C7H3KN2O6 (C2/c): theory against experiment

Volume. Calculations give 11.36 Å³/atom with r²SCAN+rVV10. In the lab it is 12.21 Å³/atom (298 K, diffraction).